DFT results

In experiments on BaS (Fm-3m), the smallest direct gap is 3.94 eV (NaCl structure, 2 K, at X). We ran HSE06@PBE on rock-salt BaS and found that its theoretical minimum vertical band gap is 3.191 eV.
We ran DFT-PBEsol on MgSnO2 in P21/m (-1% uniaxial strain along [010]) and found that its theoretical minimum vertical band gap is 2.228 eV.
In experiments on unstrained AlAs (F-43m), the smallest direct gap is 3.13 eV. When WZ AlAs (lattice parameters set to GaAs values) is calculated with hybrid DFT (HSE06), the theoretical minimum vertical band gap is 2.421 eV.
Measurements on GaSe (P63/mmc) find a smallest direct gap of 1.97 eV (powder, diffuse reflectance). When beta-GaSe in P63/mmc is calculated with DFT (LDA), the theoretical minimum vertical band gap is 0.706 eV.
We ran hybrid DFT (HSE06) on Hf2ZrTiO8 in Cm and found that its theoretical minimum vertical band gap is 4.635 eV.
We ran GFN1-xTB (tight binding) on PbSi5N8 in F-43m and found that its theoretical minimum vertical band gap is 2.843 eV.
When Cd2SeTe in R3m, rhombohedral ((0001) in-plane biaxial strain of -1.2%) is calculated with GLLB-SC, the theoretical minimum vertical band gap is 0.660 eV.
We ran DFT (LDA) on WGe3O8 in C2, monoclinic and found that its theoretical minimum vertical band gap is 1.024 eV.
When InBN2 in R3m, rhombohedral (pressure: 5 GPa) is calculated with HSE06@PBE, the theoretical minimum vertical band gap is 1.948 eV.
When LaScInN3 in Imm2 is calculated with AM05, the theoretical minimum vertical band gap is 0.386 eV.
When Y3GeN3O2 in Fmm2, orthorhombic ((001) in-plane biaxial strain of +0.75%) is calculated with HSE06@PBE, the theoretical minimum vertical band gap is 3.761 eV.
We ran DFT-PBE on In2GaAl3P6 in Cm, monoclinic and found that its theoretical minimum vertical band gap is 1.428 eV.
When K4ZnP2 in C222_1, orthorhombic (+4.5% biaxial strain in (001), no Poisson relaxation) is calculated with RPBE, the theoretical minimum vertical band gap is 1.078 eV.
When CdZnO2 in P3m1, trigonal is calculated with HSEsol, the theoretical minimum vertical band gap is 1.327 eV.
When LaLuF6 in P2/m, monoclinic ([010] axis strained by +2.4%, remaining dimensions unchanged) is calculated with SCAN, the theoretical minimum vertical band gap is 7.357 eV.
We ran HSE06+D3(BJ) on a free-standing 2D crystal of Sn2Cd2P2IBr and found that its theoretical minimum vertical band gap is 1.567 eV.
When Ge5Si7 in Cm (+1% biaxial strain in the (001) plane) is calculated with HSE06@PBE, the theoretical minimum vertical band gap is 1.206 eV.
When GeSi2O6 in C2 (+2% biaxial strain in the (001) plane, other dimensions held) is calculated with HSE06@PBE, the theoretical minimum vertical band gap is 6.814 eV.
We ran LDA (VWN) on GeSi3O8 in C2/m and found that its theoretical minimum vertical band gap is 3.818 eV.
When ZrS2 in Pca2_1, orthorhombic is calculated with HSE06@PBE, the theoretical minimum vertical band gap is 2.201 eV.
When HfZr2GeO8 in Amm2, orthorhombic is calculated with DFT (r2SCAN), the theoretical minimum vertical band gap is 3.223 eV.
We ran PBE0@PBE on InAlS3 in P63/mmc and found that its theoretical minimum vertical band gap is 2.893 eV.
We ran HSE06@PBE on HfPtSi in F-43m, cubic and found that its theoretical minimum vertical band gap is 2.687 eV.
We ran DFT (LDA) on CdZnGe2O6 in R3, rhombohedral and found that its theoretical minimum vertical band gap is 2.051 eV.